Calculated properties

tetragonal Rh2SnY in No. 139 by PET-OMAD-S (machine-learned potential) → shear modulus (Hill average) 54.30 GPa, Young's modulus (Hill average) 145.1 GPa, elastic constant C11 208.3 GPa, elastic constant C12 108.0 GPa, elastic constant C13 126.3 GPa, elastic constant C33 189.4 GPa
tetragonal BiNbO6Pb2 in No. 123 by r2SCAN+rVV10 → computed band gap 0.00 eV
tetragonal In2PtSc3 in No. 123 by MACE-MPA-0 (machine-learned potential) → volume 21.2 Å³/atom
tetragonal CsRbS in No. 131 by HSE06 → volume 42.6 Å³/atom
orthorhombic ordered Sn0.125Ge0.625Si0.25 in No. 35, +3% biaxial strain in the (001) plane by r2SCAN → lowest optical phonon at the zone centre (negative if imaginary) 76.70 cm⁻¹
BaSrCdP2 in Cmc21, on the lattice of BaSrZnP2 by PBEsol (remark: without LO-TO splitting) → top optical phonon 290 cm-1
hexagonal CNiV in No. 189 by SevenNet-l3i5 (machine-learned potential) (remark: doubtful: it relaxed to a cell whose proportions differ from the given one's by over 8%) → volume 9.0 Å³/atom
orthorhombic Nb4Pt in No. 69 by r2SCAN → volume 17.4 Å³/atom
Fr5CuO2Po in P4/mmm by rVV10 (remark: doubtful: it includes the strain energy of another functional's geometry) → energy of formation -1.05 eV/atom
In2AlBAs4 in Amm2, +0.75% biaxial strain in the (001) plane by PBEsol → energy relative to the unstrained cell 0.779 meV/atom, mean in-plane stress, positive in tension 0.725 GPa
tetragonal CHfInSc2 in No. 123, +1.5% uniaxial strain along [110] by PBEsol → volume 18.2 Å³/atom
tetragonal PdTi5 in No. 123 by BEEF-vdW → volume 16.8 Å³/atom
TiIrGe in P-6m2, -1.5% uniaxial strain along [0001] by PBEsol+DMFT → largest lasting moment of a d shell in the paramagnet 0.180 μB, largest instantaneous moment of a d shell 1.615 μB, mass enhancement of the quasiparticles 1.153
Fe3GaAl2 in P4/mmm, -3.6% biaxial strain in the (001) plane by PET-OMat-S (machine-learned potential) (remark: without LO-TO splitting) → top optical phonon 343 cm-1
orthorhombic Cd4SSe2Te in No. 25 by HSE06 → computed band gap 1.38 eV
rhombohedral HgSSeZn in No. 160, -1.5% biaxial strain in the (0001) plane by r2SCANh → computed smallest direct gap 0.605 eV, energy relative to the unstrained cell 3.515 meV/atom, mean in-plane stress, positive in tension -1.570 GPa
monoclinic Cu2Ga2SeTe3 in No. 5 by HSE06 → computed band gap 1.28 eV
monoclinic AsHg2P2Pb2Sb in No. 5 by PBEsol (remark: without LO-TO splitting) → top optical phonon 275 cm-1
trigonal Ni3Si3Ti2Zr in No. 156, +1.5% biaxial strain in the (0001) plane by PBEsol (remark: doubtful) → static permittivity 27.6
α-ZnP2 in P43212, +3% biaxial strain in the (001) plane by PET-OMat-S (machine-learned potential) → volume 21.0 Å³/atom; vs lab value: unstrained ZnP2 (P41212): volume = 19.99 Å³/atom (diffraction)
MgPd5 in P-62m by SevenNet-0 (machine-learned potential) → volume 15.7 Å³/atom
tetragonal beryllium selenide in No. 129 by HSE06+D3 → volume 18.7 Å³/atom
Ga4Al2PSb5 in P3m1 by PET-OMat-S (machine-learned potential) → energy of formation -0.17 eV/atom
tetragonal Al7Rh in No. 123 by PBEsol → bulk modulus 109 GPa
orthorhombic Ga6InP7 in No. 44, +1.6% biaxial strain in the (001) plane by PBEsol → lowest optical phonon at the zone centre (negative if imaginary) 59.08 cm⁻¹, mean electronic relative permittivity 10.99, long-wavelength refractive index (mean over directions) 3.316
trigonal Ge5Sn in No. 156, at 6 GPa by LDA → density of states within about 0.2 eV of the Fermi level 0.044 states/eV per atom
tetragonal AlBHfTi2 in No. 123 by r2SCAN (remark: without LO-TO splitting) → top optical phonon 694 cm-1
SrMg2Bi2 in Fmmm by r2SCAN+rVV10 → computed band gap 0.41 eV
tetragonal SRO in No. 140, +1% biaxial strain in the (110) plane by r2SCAN → lowest optical phonon at the zone centre (negative if imaginary) -78.58 cm⁻¹
Sr2CrNbO6 in C2/m, +3% uniaxial strain along [010], other dimensions held by PBEsol (remark: not the ground state; without LO-TO splitting) → top optical phonon 776 cm-1
RaSr2Se3 in P-3m1 by r2SCAN+D3(BJ)-ATM → computed band gap 2.51 eV
Cd3S2Se in R3m by r2SCAN → computed band gap 1.23 eV